Simulation summary

## B₆N₅P (P6̄2m, No. 189), pressurized to 6 GPa
rev-vdW-DF2 results
lattice constant a: 4.543 Å
lattice constant c: 5.981 Å
density: 2.576 g/cm³
mean distance to the nearest neighbour: 1.488 Å
shortest distance from N to its first shell of neighbours: 1.415 Å
longest distance from N to its first shell of neighbours: 1.518 Å

## HfNbP₂ (P6̄m2, No. 187)
DFT (PBEsol) results
lattice constant a: 3.579 Å
lattice constant c: 12.01 Å
density: 8.307 g/cm³
mean distance to the nearest neighbour: 2.516 Å

## Cu₃Sn (Pmmn, No. 59), under biaxial strain of +0.8% in the (001) plane
DFT (PBE) results
lattice constant a: 4.381 Å
lattice constant b: 5.542 Å
lattice constant c: 4.844 Å
density: 8.737 g/cm³
mean distance to the nearest neighbour: 2.652 Å
shortest distance from Cu to its first shell of neighbours: 2.619 Å
observed: Cu3Sn (Pmmn): a = 4.32, b = 5.49, c = 4.74 Å (diffraction, on the paper's own axes); unstrained Cu3Sn (orthorhombic Cu3Ti type, Pmmn): density 8.9 g/cm³

## NbWMo₂S₈ (Pmm2, No. 25)
rev-vdW-DF2 results
lattice constant a: 3.211 Å
lattice constant b: 12.18 Å
lattice constant c: 5.564 Å
density: 5.535 g/cm³
mean distance to the nearest neighbour: 2.419 Å
shortest distance from Nb to its first shell of neighbours: 2.443 Å

## trigonal SbI₃
PBE+D3(BJ) results
lattice constant a: 7.393 Å
lattice constant c: 20.48 Å
density: 5.163 g/cm³
mean distance to the nearest neighbour: 3.018 Å
shortest distance from I to its first shell of neighbours: 3.018 Å
longest distance from I to its first shell of neighbours: 3.051 Å
observed: a = 7.5, c = 20.93 Å (DO5), density 4.92 g/cm³ (290 K)

## GeSiC2 (R3m), +1% biaxial strain in the (11-20) plane
DFT (PBEsol) results
lattice constant a: 3.176 Å
lattice constant c: 15.62 Å
density: 4.584 g/cm³
mean distance to the nearest neighbour: 1.915 Å
shortest distance from Ge to its first shell of neighbours: 1.954 Å
longest distance from Ge to its first shell of neighbours: 2.006 Å

## B2 NbRu (Pm3̄m, No. 221)
DFT (PBE) results
lattice constant a: 3.174 Å
density: 10.07 g/cm³
mean distance to the nearest neighbour: 2.749 Å
observed: a = 3.185 Å (β austenite, B2, high-temperature phase)

## Ir₂Cu₃Al₃ (P6̄m2, No. 187)
DFT (PBE) results
lattice constant a: 4.219 Å
lattice constant c: 7.692 Å
density: 9.188 g/cm³
mean distance to the nearest neighbour: 2.472 Å
shortest distance from Al to its first shell of neighbours: 2.436 Å
longest distance from Al to its first shell of neighbours: 2.777 Å